First-principles data

According to r2SCAN+U, Ca3WO6 (space group R-3) (temperature: 300) has a lattice thermal conductivity in its best direction at 300 K by the Boltzmann equation in r2SCAN+U of 6.79 W/(m K), a mean lattice thermal conductivity with one isotope of each element at 300 K by the Boltzmann equation in r2SCAN+U of 6.64 W/(m K), a share of the heat-carrying phonons' scattering that is by four-phonon collisions at 300 K by the Boltzmann equation in r2SCAN+U of 3.0 %, a free path beyond which half of the heat is carried at 300 K by the Boltzmann equation in r2SCAN+U of 56.1 nm, a lattice thermal conductivity along a at 300 K by the Boltzmann equation in r2SCAN+U of 6.79 W/(m K) and a lattice thermal conductivity along b at 300 K by the Boltzmann equation in r2SCAN+U of 6.79 W/(m K). At the r²SCAN level, V2Mo2H (space group P-4m2) shows a volume of 12.1 Å³ per atom. At the r²SCAN level, InBi (space group P4/mmm) shows a volume of 29.8 Å³ per atom. Measurements on InBi (P4/nmm) find a volume of 29.88 Å³/atom (diffraction). At the r²SCAN level, ZrNH (space group Pnma) shows a formation energy of -1.33 eV per atom. According to r2SCAN+rVV10, Ta3Ga2 (space group P4/mbm) has a density of 13.91 g/cm³, an energy above competing phases of -44 meV/atom, a cohesive energy of 6.54 eV/atom and a states at Fermi level of 0.29 per eV per atom. According to r²SCAN, the (301) surface of YSi3 (space group I4/mmm) has a surface energy of 0.95 J/m². At the r2SCAN, an upper bound level, SrTi2SnO6 (space group Amm2) shows a depth of the polar well of 70.1 meV per atom and a barrier to reversing the polarisation of 70.1 meV per atom. According to HSE, InGaAsP (space group I212121) has a theoretical least direct gap of 1.33 eV.